Q: What does r2SCAN give for MgWN2 (space group P-6m2)?
A: The average volume per atom is 9.7 Å³/atom.

Q: What does RPBE give for the (0001) surface of CoGe (space group P-62m)?
A: The DFT (RPBE) adsorption energy for H* is -0.70 eV, the DFT (RPBE) adsorption energy for S* is -1.78 eV and the hydrogen adsorption energy minus sulfur adsorption energy calculated with the RPBE functional is 1.08 eV.

Task: estimate the r2SCAN result for Y3AsS3 (space group Pm-3m).
Answer: B0 80 GPa

Q: What does r2SCAN give for Al (space group P-3m1) (remark: with most of the surface rearranged)?
A: The weighted surface energy γ̄ (Wulff shape) is 0.77 J/m2, the relative area of the most exposed facet family in the Wulff construction is 40 %, the flatness of the equilibrium crystal habit is 1.55, the Wulff shape elongation is 1 and the E_form (5 nm NP) is 0.160 eV per atom.
Experimentally, Al (Fm-3m) has a mean surface energy of 1.1 J/m² (300 K, approximate).

Q: What does r2SCAN give for cubic Ga3 Ni3 Si4 (space group No. 229)?
A: The formation energy per atom is -0.25 eV per atom.

Q: What does r2SCAN give for monoclinic Fe3 Ga1 Mn1 (space group No. 11)?
A: The formation energy per atom is -0.04 eV per atom.

Q: What does r2SCAN give for tetragonal Hg2 Re1 Ti1 V2 (space group No. 129)?
A: The average volume per atom is 17.4 Å³/atom.

Task: estimate the r2SCAN+rVV10 result for CsKIn2F6 (space group Pmn21).
Answer: total magnetic moment per atom 0.00 μB per atom

Task: estimate the an estimate of Ce³⁺'s light (PBEsol ΔSCF and a learned potential's force constants) result for tetragonal At2 Ca1 Cs2 I2 (space group No. 139).
Answer: predicted Stokes shift ΔS of the Ce³⁺ activator 0.18 eV and estimated FWHM of each of the two Ce³⁺ emission bands at 300 K 163 meV

Task: estimate the r2SCAN result for the (110) surface of monoclinic vanadium(IV) oxide (VO2) (space group No. 14).
Answer: E_vac − E_VBM 5.48 eV

Q: What does r2SCAN give for β-sodium metagallate?
A: The ρ is 3.95 g cm⁻³, the energy above the convex hull of competing phases is -118 meV/atom and the cohesive energy (E_coh) is 4.46 eV per atom.
When it is measured, the density is 3.91 g/cm³ (β-NaFeO2 type).

Task: estimate the a search for hops corrected in HSE06 (with a learned potential, which alone relaxed some or all structures) result for monoclinic Ca2 H2 Mg3 O8 Si2 (space group No. 14) (ion: Cu, by: interstitial, directions: 1).
Answer: Em (Cu_i, lowest-barrier path, HSE06) 1.62 eV

Q: What does r2SCANh give for tetragonal Nb10 O40 Pd1 Sr8 Tl4 U1 (space group No. 83)?
A: The total magnetic moment per atom is 0.00 μB per atom.

Q: What does r2SCAN give for tetragonal Ag1 Cu3 La4 O4 Se4 (space group No. 111)?
A: The shear elastic modulus is 32 GPa and the Young modulus is 85 GPa.

Q: What does HSE06 give for orthorhombic O6 Pd1 Sn2 Sr1 (space group No. 65)?
A: The calculated energy gap is 1.92 eV.

Q: What does r2SCAN+rVV10 give for tetragonal In3 Li3 Se4 Si1 Te4 (space group No. 81)?
A: The calculated energy gap is 2.37 eV.

Q: What does HSE06 give for tetragonal Br1 La2 N1 O1 (space group No. 119)?
A: The average volume per atom is 23.3 Å³/atom.

Q: What does PBEsol give for hexagonal C2 Mo1 Ta1 (space group No. 194)?
A: The formation energy per atom is -0.34 eV per atom.

Q: What does r2SCAN give for orthorhombic As3 Ba4 Cd2 F4 Mg2 Sb1 (space group No. 35)?
A: The total magnetic moment per atom is 0.00 μB per atom.

Q: What does r2SCAN give for rhombohedral Ge2 Li3 S8 Y7 (space group No. 160)?
A: The ρ is 3.80 g cm⁻³, the energy above the convex hull of competing phases is 74 meV/atom, the cohesive energy (E_coh) is 5.14 eV per atom and the density of states at the Fermi energy is 0.28 per eV per atom.

Q: What does r2SCAN+rVV10 give for tetragonal Hg1 K2 Pb1 Te4 (space group No. 121)?
A: The average volume per atom is 33.9 Å³/atom.

Task: estimate the G0W0 with spin-orbit coupling result for monoclinic Ag2 Cd1 Se1 Si1 Te3 (space group No. 8).
Answer: calculated energy gap 1.14 eV

Task: estimate the r2SCAN result for cubic B1 Ge1 Ni3 (space group No. 204).
Answer: total magnetic moment per atom 0.00 μB per atom

Task: estimate the r2SCAN result for rhombohedral Bi3 C2 Hf4 Tl1 (space group No. 166).
Answer: shear elastic modulus 20 GPa and Young modulus 55 GPa

Task: estimate the HSE06 result for double perovskite La2NiPtO6.
Answer: formation energy per atom -2.31 eV per atom

Q: What does r2SCAN give for orthorhombic N29 Ta18 (space group No. 38)?
A: The formation energy per atom is -1.23 eV per atom.

Task: estimate the r2SCAN result for AlGeTaO6 (space group P42nm).
Answer: average volume per atom 10.0 Å³/atom

Q: What does r2SCAN give for the (101) surface of Mg2RhCuSb2 (space group P-4m2)?
A: The specific surface energy is 1.00 J/m2.

Task: estimate the r2SCAN result for KAlAs2S5 (space group P1).
Answer: cohesive energy (E_coh) 3.52 eV per atom

Q: What does r2SCAN+rVV10 give for tetragonal Al2 Li1 Na1 Te4 (space group No. 121) (face: (0 0 1)) (remark: with most of the surface rearranged)?
A: The {001} Wulff area fraction is 17 %.

Q: What does r2SCAN+rVV10 give for triclinic Cs2 F4 O3 W1 (space group No. 1)?
A: The B0 is 27 GPa.

Task: estimate the r2SCAN result for an orthorhombic Mn5 N2 Ru1(010) slab (space group No. 65).
Answer: specific surface energy 0.86 J/m2